Simulation summary

r2SCAN+D3(BJ) run on MoSTe (R3m) finished: theoretical band gap = 0.6 eV
r2SCAN run on ThIrGa (P-62m) finished: density of states within about 0.2 eV of the Fermi level = 0.568 states/eV per atom
PET-OMAD-S (machine-learned potential) run on HfWSi2 (P4/mmm) finished: bulk modulus = 172 GPa
PET-OMat-S (machine-learned potential) run on Co4NiSi10 (C2/m) finished: formation energy = -0.4 eV per atom
EAM (force field) run on Fe2PtNi9 (P4/mmm), under biaxial strain of +1% in the (001) plane finished: energy relative to the unstrained cell = 1.002 meV/atom, mean in-plane stress, positive in tension = 1.357 GPa
HSE06+D3(BJ) run on cubic perovskite CsHgF3 (Pm-3m), under biaxial strain of -1% in the (001) plane finished: theoretical band gap = 2.4 eV
PET-OMat-S (machine-learned potential) run on wurtzite cadmium(II) telluride (P6_3mc), under biaxial strain of +2% in the (0001) plane finished: volume = 37 Å³ per atom [experiment: unstrained CdTe (F-43m): volume = 34.01 Å³/atom (diffraction)]
GW (G0W0@PBE) run on 2H-carborundum, +2.4% biaxial (10-10) strain at constant perpendicular cell length finished: theoretical band gap = 3.0 eV [experiment: unstrained SiC (2H, P63mc): band gap = 3.2 eV]
RPBE run on Nb5S8, ultrathin sheet, biaxially strained in plane by +1.6% finished: work function = 5.9 eV
PBE run on Ge4HfSnO8 (P2/m) finished: volume = 15 Å³ per atom
MACE-MPA-0 (machine-learned potential) run on Co3NiSi4 (R3), uniaxial [1-100] strain of -1.5% finished: volume = 11 Å³ per atom
r2SCAN run on lead(II) titanate (R3m) (remark: doubtful: it includes the strain energy of another functional's geometry) finished: formation energy = -2.6 eV per atom [experiment: PbTiO3 (macedonite, P4mm): formation enthalpy = -1198.7 kJ/mol, or -2.4847 eV/atom (298.15 K)]
MS2 run on SnSi4C2Ge3 (Cm), uniaxial [001] strain of -1% finished: density of states within about 0.2 eV of the Fermi level = 0.037 states/eV per atom
PET-OMat-S (machine-learned potential) run on Ge2As2S2Te3 (Cm) finished: lowest optical phonon at the zone centre (negative if imaginary) = -147.1 cm⁻¹
PET-OMat-S (machine-learned potential) run on Zn6SSe3Te2 (P3m1) (remark: without LO-TO splitting) finished: highest zone-center phonon frequency = 297 cm⁻¹
r2SCAN run on ordered Sn0.5Ge0.5N (Ima2), -2.25% biaxial (001) strain at constant perpendicular cell length finished: mean distance to the nearest neighbour = 1.940 Å, shortest distance from Ge to its first shell of neighbours = 1.824 Å, longest distance from Ge to its first shell of neighbours = 1.879 Å
CHGNet 0.3.0 (machine-learned potential) run on In2AlAs2Sb (Imm2), uniaxial [001] strain of +2% (remark: without LO-TO splitting) finished: highest zone-center phonon frequency = 244 cm⁻¹
PBEsol run on MoVS4 (P-6m2), +1% biaxial strain in the (0001) plane finished: net magnetic moment = 0.1 μB per atom
PBEsol run on Mg2CdZnO4 (P4mm), uniaxial [110] strain of -0.8% finished: lattice constant a = 3.098 Å, lattice constant c = 8.816 Å, density = 5.701 g/cm³, mean distance to the nearest neighbour = 2.092 Å, shortest distance from O to its first shell of neighbours = 2.030 Å, longest distance from O to its first shell of neighbours = 2.444 Å
PET-OMat-S (machine-learned potential) run on Ga6N5P (P3m1) finished: shear modulus (Hill average) = 81.92 GPa, Young's modulus (Hill average) = 204.4 GPa, elastic constant C11 = 240.9 GPa, elastic constant C12 = 81.34 GPa, elastic constant C13 = 69.15 GPa, elastic constant C33 = 297.2 GPa
PBEsol run on ScAlN2 (Cm), on the lattice of InAlN2 finished: theoretical band gap = 3.0 eV
PBEsol run on Ti4CN3 (Pm-3m), at 7.5 GPa finished: lowest optical phonon at the zone centre (negative if imaginary) = 287.0 cm⁻¹
SCAN run on Pb2ZrNbO6 (I4mm) (remark: doubtful: it includes the strain energy of another functional's geometry) finished: formation energy = -2.4 eV per atom
PBEsol run on FeSi-type ruthenium monosilicide (remark: without LO-TO splitting) finished: highest zone-center phonon frequency = 448 cm⁻¹